First-principles data

| Formula | Symmetry | System | Method | Mean atomic volume [Å³/atom] | measured |
|---|---|---|---|---|---|
| Ca2 N2 Sr1 | P-3m1 | - | r²SCAN | 18.6 | - |
| Zr6AuZn | Pm-3 | - | r²SCAN | 20.8 | - |
| Co1 Ni2 Si4 W2 | P3m1 | - | PET-OMat-S (machine-learned potential) | 14.2 | - |
| chalcopyrite copper gallium sulfide | - | - | PET-OMat-S (machine-learned potential) | 19.1 | volume = 18.72 Å³/atom (diffraction) |
| Mo1 Nb3 Ru2 | P4/mmm | +1.5% uniaxial deformation along [001] | revTPSS | 16.0 | - |
| Ba2 O1 Sr1 Tl1 | P4/mmm | - | HSE06 | 31.8 | - |
| Hf10 Pd1 Pt1 | C2/m | - | TM | 20.2 | - |
| Ge2 S1 Sn1 Te2 | P-3m1 | - | PBEsol | 24.9 | - |
| Co1 Ir1 Ru4 | P3m1 | -2.4% uniaxial deformation along [11-20] | PBEsol | 12.8 | - |
| Lu3FeO6 | Cmc21 | - | PET-OMat-S (machine-learned potential) | 12.6 | - |
| As2 O9 S2 | P2_1/c | under 0.5 GPa | MACE-MPA-0+D3(BJ) (machine-learned potential) | 14.2 | As2 O9 S2 (P21/c) at ambient pressure: volume = 14.13 Å³/atom (diffraction) |
| In1 La2 Pt4 Si3 | P-4m2 | - | r²SCAN | 19.3 | - |